DFT results

When V₃Sb₂ [R3̄m, no. 166] (biaxially strained by +2% in the (0001) plane) is calculated with MACE-MPA-0 (machine-learned potential), the strain-induced change in total energy is 8.562 meV per atom and the avg. in-plane stress (+ = tension) is 3.638 GPa. When thortveitite-type zinc pyrovanadate (under an applied pressure of 12 GPa) is calculated with DFT-HSE06, the calculated direct band gap is 3.491 eV. In the lab, unstrained Sr3V2O8 (R-3m) shows a volume of 14.10 Å³/atom (diffraction). When Sr3V2O8 [R-3m] (+1.2% uniaxial strain along [0001]) is calculated with DFT-PBEsol, the cell volume per atom is 13.9 Å³/atom. When Sn₂CGe [P4̄m2, no. 115] is calculated with MACE-MPA-0 (machine-learned potential), the C44 is 34.03 GPa, the ν (Hill average) is 0.346, the empirically estimated Vickers hardness is 4.029 GPa, the longitudinal sound velocity vl (polycrystalline) is 4.340 km s⁻¹, the transverse elastic wave velocity in the polycrystal is 2.107 km s⁻¹ and the ΘD (elastic) is 250.6 K.